DFT results

Calculations on Mg<sub>2</sub>Zn<sub>2</sub>SeTe<sub>3</sub> [Pm] (under biaxial strain of +2% in the (001) plane) with GGA-PBEsol yield an atomic volume of 29.7 Å3/atom. With MACE-MPA-0 (machine-learned potential), we obtain for Mn<sub>2</sub>AuGa [P4/mmm] an atomic volume of 15.2 Å3/atom. With DFT-LDA, we obtain for Zn<sub>2</sub>GaAl<sub>3</sub>O<sub>8</sub> [Cm] (under biaxial strain of -1.5% in the (010) plane) an atomic volume of 9.7 Å3/atom. With PW91, we obtain for Li<sub>2</sub>TaNbO<sub>6</sub> [R-3] (uniaxial [1-100] strain of -2%) (remark: doubtful) an electron band mass of 0.61 m₀. Calculations on Pb3GeO4 [Cm] with rev-vdW-DF2 yield an atomic volume of 18.0 Å3/atom. With PBE+rVV10L, we obtain for Cu<sub>2</sub>PbO<sub>2</sub> [C2/c] (under biaxial strain of -2.25% in the (001) plane) (remark: doubtful) a hole effective mass m<sub>h</sub>* harmonically averaged over directions of 1.504 m₀. With DFT-LDA, we obtain for Al5InSb6 [P31m] (-2% biaxial strain in the (0001) plane) an atomic volume of 28.6 Å3/atom. With GGA-PBEsol, we obtain for Cd<sub>2</sub>SnGeO<sub>6</sub> [R3] (remark: doubtful: it includes the strain energy of another functional's geometry) a ΔE<sub>f</sub> of -1.45 eV atom⁻¹. With PBE+D3(BJ), we obtain for InGaS<sub>2</sub> [P6<sub>3</sub>mc] an atomic volume of 23.8 Å3/atom. With r²SCAN, we obtain for Si7C6Ge [Cm] (at 8 GPa) a largest Si–ligand distance in the first coordination shell of 2.280 Å and a dilatation ΔV/V of -5.611 %. Calculations on GeSi<sub>5</sub> [I-4m2] (under biaxial strain of -2.25% in the (001) plane) with GGA-PBE yield an atomic volume of 20.4 Å3/atom. With GGA-PBE, we obtain for HfWC<sub>2</sub> [R-3m] (uniaxial [1-100] strain of +2%) a DOS within ~0.2 eV of E<sub>F</sub> of 0.291 states/eV per atom, an average electron speed at the Fermi level of 5.924 10⁵ m/s, an energy difference ΔE with respect to the unstrained lattice of 6.551 meV per atom and a uniaxial stress (tension positive) of 9.223 GPa. Calculations on an atomically thin sheet of SnZnTe<sub>2</sub> (biaxial in-plane strain ε = +1.5%) with GGA-PBEsol yield an electron band mass of 0.31 m₀. With GGA-PBEsol, we obtain for AlBN<sub>2</sub> [P3m1] (under biaxial strain of -0.8% in the (0001) plane) a static dielectric constant κ of 10.1. With mBJ, we obtain for ZrTiO<sub>4</sub> [P-4m2] (pressurized to 6 GPa) (remark: doubtful) an electron band mass of 1.82 m₀. With DFT-LDA, we obtain for CoS2 [Pa-3] (remark: doubtful: it includes the strain energy of another functional's geometry) a ΔE<sub>f</sub> of -0.67 eV atom⁻¹. When CoS2 (Pa-3) is measured, the formation enthalpy is -150.9 kJ/mol (cattierite, 298 K). With r²SCAN, we obtain for BaSrZr2O6 [Pmm2] (+3% uniaxial strain along [001]) a calculated minimum direct band gap of 4.354 eV. Calculations on WZr<sub>3</sub>S<sub>2</sub>Se<sub>6</sub> [P3m1] with rVV10 yield an atomic volume of 24.0 Å3/atom. With GGA-PBEsol, we obtain for defect chalcopyrite CdAl<sub>2</sub>S<sub>4</sub> [I-4] (under biaxial strain of -1% in the (110) plane) a calculated E<sub>g</sub> of 2.84 eV. As measured, unstrained CdAl2S4 (I-4) has a band gap of 3.82 eV (single crystal, 295 K, transmittance and reflectance). Calculations on CuAl<sub>3</sub> [Cmmm] with PET-OMat-S (machine-learned potential) yield a ΔE<sub>f</sub> of -0.05 eV atom⁻¹. Calculations on AlB<sub>3</sub>N<sub>4</sub> [Imm2] (pressurized to 2 GPa) with PBE+D3(BJ) yield a cell parameter a of 2.631 Å, a unit cell dimension b of 12.58 Å, a c lattice constant of 4.697 Å, a mass density of 2.466 g/cc and an average nearest-neighbor distance of 1.496 Å. Calculations on Th<sub>3</sub>Ge<sub>2</sub> [P4/mbm] with rev-vdW-DF2 yield a calculated E<sub>g</sub> of 0.00 eV. With revPBE+D3(BJ), we obtain for wurtzite InSb [P63mc] (+1% biaxial strain in the (11-20) plane, other dimensions held) an energy difference ΔE with respect to the unstrained lattice of 2.048 meV per atom and an avg. in-plane stress (+ = tension) of 0.965 GPa. Calculations on HfZrO<sub>4</sub> [Pmmn] (-3% (001) biaxial strain, out-of-plane dimension fixed) with GGA-PBEsol yield a hole effective mass m<sub>h</sub>* harmonically averaged over directions of 1.031 m₀, an energy difference ΔE with respect to the unstrained lattice of 42.10 meV per atom and an avg. in-plane stress (+ = tension) of -21.34 GPa. With BLYP, we obtain for Sm-type Li (uniaxial [0001] strain of +2%) an atomic volume of 19.8 Å3/atom. In the lab, unstrained Li (R-3m) shows a volume of 21.06 Å³/atom (20 K, diffraction). With PET-OMat-S (machine-learned potential), we obtain for Mo<sub>3</sub>Fe<sub>3</sub>AlGe [Pm] an atomic volume of 13.9 Å3/atom. With MACE-MPA-0 (machine-learned potential), we obtain for ZnSiN<sub>2</sub> [P3m1] an atomic volume of 10.9 Å3/atom. With PBE+U, we obtain for CsCrSe2O6 [P63mc] a largest local magnetic moment (spin contribution) of 2.940 Bohr magnetons. With DFT-LDA, we obtain for NbMoTiVSi<sub>4</sub> [Pmm2] (under biaxial strain of -2.4% in the (010) plane) a DOS within ~0.2 eV of E<sub>F</sub> of 0.520 states/eV per atom, an energy difference ΔE with respect to the unstrained lattice of 12.59 meV per atom and an avg. in-plane stress (+ = tension) of -6.334 GPa. Calculations on MoSSe [P63mc] (+1.6% uniaxial strain along [1-100], other dimensions held) with HSE06@PBE yield a calculated E<sub>g</sub> of 1.12 eV. In experiments on MoSSe (P3m1), the optical gap is 1.78 eV (film, 1 layer, 0 K, photoluminescence of the neutral exciton). Calculations on WMoS<sub>4</sub> [P-6m2] (pressurized to 0.5 GPa) with GFN1-xTB (tight binding) yield a calculated minimum direct band gap of 1.165 eV. Measurements on Mo0.5W0.5S2 (alloy, P63/mmc) at ambient pressure find a smallest direct gap of 1.86 eV (300 K, A exciton transition energy, exciton binding not added). Calculations on HfTi<sub>3</sub>O<sub>8</sub> [Immm] with r²SCAN yield a hole effective mass m<sub>h</sub>* harmonically averaged over directions of 2.185 m₀.